DFT results

Ga₂AsSb (space group P3m1, #156); HISS; calculated Eg 0.56 eV [measured: GaAs0.5Sb0.5 (alloy, F-43m): band gap 0.81 eV]
FrK₃Cl₄ (space group Cmmm, #65); rev-vdW-DF2; lowest optical phonon frequency at Γ (imaginary shown as negative) 39.28 cm-1
SrLuCuS3 (space group Cmcm); HSE03; calculated Eg 2.12 eV
SnGeS4 (space group I-4), +4.5% biaxial strain in the (100) plane, other dimensions held; PBEsol (remark: without LO-TO splitting); highest optical phonon frequency at Γ 373 cm-1
TaNb₂Ga (space group P4/mmm, #123); HSE06 (remark: without LO-TO splitting); highest optical phonon frequency at Γ 231 cm-1
Fe₇Al₂ (space group P3̄m1, #164), at 9 GPa; PBEsol+SOC; net magnetization 1.59 Bohr magnetons per atom
Rb4SSe (space group P4/mmm); r²SCAN+D4; calculated lowest direct band-gap energy E_dir 2.283 eV
HfTiZnGa (space group I-4m2); LDA; volume per atom 15.7 A^3/atom
SrCa₂Cu (space group P4mm, #99); TM (remark: doubtful: it includes the strain energy of another functional's geometry); E_form 0.09 eV/atom
Sn₂Cd₂ZnTe₅ (space group R3m, #160); HSE06; calculated lowest direct band-gap energy E_dir 1.491 eV
BaMg₂As₂O₈ (space group R3̄, #148); PBEsol; conduction-band effective mass 0.43 m0
Li₂SiS₃ (space group Cmc2₁, #36), at 4 GPa; r2SCAN; volume per atom 18.0 A^3/atom
V₂MoCu (space group P4/nmm, #129); r²SCAN+D3(BJ); volume per atom 13.2 A^3/atom
SnGe (space group C2/m); MS0; N(E) within ~0.2 eV of EF 0.425 states/eV per atom; average Fermi velocity 10.30 10⁵ m/s
InGa₄PSb₄ (space group R3m, #160); HSEsol; volume per atom 27.5 A^3/atom
Cu3SbS4 (space group P-43m); r2SCAN; volume per atom 19.4 A^3/atom [measured: Cu3SbS4 (I-42m): volume 19.55 Å³/atom (diffraction)]
Ag2InAlS2Se2 (space group C2); HSE06; avg. NN distance at the Ag site (4 neighbors) 2.632 Å
YZnSbO (space group P4/nmm, #129); r2SCAN; E_form -1.89 eV/atom
Al₅N₂P₂Sb (space group R3m, #160), on the lattice of Ga5N2P2Sb; r2SCAN; lowest optical phonon frequency at Γ (imaginary shown as negative) 53.96 cm-1
CsKH₂O₂ (space group P1, #1); r2SCAN; theoretical density 3.385 g/cc; average nearest-neighbor distance 1.566 Å; average distance d_avg from K to the 9 nearest atoms 2.758 Å; average distance d_avg from Cs to the 9 nearest atoms 3.067 Å
MgHgS₂ (space group C2/m, #12); SG4 (remark: without LO-TO splitting); highest optical phonon frequency at Γ 352 cm-1
Mg₂SeTe (space group P4/mmm, #123); GLLB-SC (remark: doubtful); direction-averaged hole mass mh (harmonic mean) 0.387 m0
Mg₂Hg₂Se₃Te (space group R3m, #160), -2% biaxial strain in the (11-20) plane; r2SCAN; εzz (z normal to the (112̄0) plane) 1.998 %
K2Li2SeTe (space group P4mm); PBEsol; second-order elastic constant C13 15.85 GPa; second-order elastic constant C33 36.07 GPa; second-order elastic constant C44 12.23 GPa; Poisson's ratio νH in the Hill approximation 0.246; longitudinal sound speed in the polycrystalline material 3.690 km/s; polycrystalline transverse sound velocity 2.143 km/s
Zr₅W (space group C2/m, #12); HSE06; calculated Eg 0.00 eV
RbCs₄F₅ (space group C2/m, #12); r²SCAN+rVV10; volume per atom 25.4 A^3/atom
LuAuSSe (space group R3̄m, #166); HSE06; calculated lowest direct band-gap energy E_dir 1.893 eV
Zr₂Si₂TeSe (space group P4mm, #99), +1% biaxial strain in the (110) plane; r2SCAN; unit-cell parameter a 3.644 Å; c-axis lattice parameter 9.607 Å; theoretical density 5.795 g/cc; average nearest-neighbor distance 2.729 Å; minimum distance from Zr to its nearest neighbors 2.766 Å; longest Zr bond length in the first coordination shell 2.950 Å
YZr₅Al₄ (space group P4/mmm, #123); PBEsol+SOC (remark: doubtful: the average over energy may be far from the value at the Fermi level itself, and can even change the other way); N(E) within ~0.2 eV of EF 0.918 states/eV per atom
ZnCdS₂ (space group P4̄m2, #115); HISS (remark: doubtful: it includes the strain energy of another functional's geometry); mixing energy relative to ZnS and CdS in the F4̄3m structure 18.27 meV per atom
Mo2Ru3Ag2Rh (space group Amm2); PET-OMat-S (machine-learned potential); E_form 0.26 eV/atom
Ga₆Sb₃Se₂S (space group C2/m, #12); PBEsol; E_form -0.16 eV/atom